- InGaPAs (R3m): DFT-LDA volume 23.6 Å³ per atom
- BeAlCo2 (Fm-3m): DFT (PBEsol) volume 9.9 Å³ per atom
- TaP (P63/mmc): PET-OMAD-S (machine-learned potential) volume 15.4 Å³ per atom
- Mg5ZnS2Se3Te (Pm): MACE-MPA-0 (machine-learned potential) volume 26.4 Å³ per atom
- Mg2CdZn3O6 (P31m): r²SCAN+D3(BJ)-ATM volume 12.3 Å³ per atom
- VMoN2 (P-3m1): DFT (PBEsol) volume 9.1 Å³ per atom
- rock-salt NbN: DFT (PBE) volume 10.9 Å³ per atom [lab value: volume = 10.50 Å³/atom (diffraction)]
- Ga3Al2PSb4 (Imm2): SevenNet-l3i5 (machine-learned potential) volume 27.7 Å³ per atom
- PdNb2S3Se3 (Cm): PBE+D3(BJ) volume 19.8 Å³ per atom
- SrSbBi (P4/nmm): DFT (PBEsol) volume 34.7 Å³ per atom
- In2Ga (Fmmm): PET-OMAD-S (machine-learned potential) (remark: doubtful) volume 23.1 Å³ per atom
- Li2GeSe2S (Cc): DFT (PBE) volume 23.0 Å³ per atom
- Co3NiB2 (Fmm2): DFT (PBE) volume 8.7 Å³ per atom
- InGaSc2O6 (R3): SevenNet-l3i5 (machine-learned potential) volume 11.8 Å³ per atom
- CuInHfO4 (Imma): MACE-MPA-0 (machine-learned potential) (remark: doubtful: the cells may differ in a second way, such as a distortion that only some of them made, so their differences needn't come from the stated change) volume 12.7 Å³ per atom
- Si2GeC (P-4m2): DFT-LDA volume 14.8 Å³ per atom